Calculated properties

[PET-OMat-S+D3(BJ) (machine-learned potential)] MoSi₄W in P2, +1.5% uniaxial strain parallel to [100]: atomic volume = 13.2 Å³ per atom
[PET-OMat-S (machine-learned potential)] B₂CS in R3m: atomic volume = 9.1 Å³ per atom
[PET-MAD-S 1.6 (machine-learned potential)] lead zirconate titanate 50/50 in R3m, -2% uniaxial strain parallel to [0001]: atomic volume = 13.4 Å³ per atom
[SevenNet-0 (machine-learned potential)] C₂SiTi in P6₃mc: atomic volume = 11.6 Å³ per atom
[MACE-MPA-0 (machine-learned potential)] CGe₅Sn₂ in P3m1: atomic volume = 23.0 Å³ per atom
[GGA-PBE] BiKTe₂ in R3̄m, +1.6% biaxial strain parallel to (0001): atomic volume = 38.7 Å³ per atom
[CHGNet 0.3.0 (machine-learned potential)] CoCO3 in R-3c, +1.5% uniaxial strain along [0001]: atomic volume = 9.8 Å³ per atom; vs experiment: unstrained CoCO3 (R-3c): volume 9.39 Å³/atom (diffraction)
[MACE-MPA-0 (machine-learned potential)] LiCrS2 in C2/m: atomic volume = 16.0 Å³ per atom; vs experiment: LiCrS2 (P-3m1): volume 15.57 Å³/atom (diffraction)
[GGA-PBEsol] NiAs-type scandium monotelluride, +2% biaxial strain parallel to (0001): atomic volume = 25.0 Å³ per atom
[GGA-PBEsol] SnSi5C6 in P31m: atomic volume = 11.3 Å³ per atom
[GGA-PBEsol] CdAl2S4 in I-4, at 4 GPa: atomic volume = 20.4 Å³ per atom; vs experiment: CdAl2S4 (I-4) at ambient pressure: volume 22.82 Å³/atom (diffraction)
[PET-MAD-S 1.6 (machine-learned potential)] Pd3As in I-4, +1% biaxial strain in the (001) plane: atomic volume = 15.4 Å³ per atom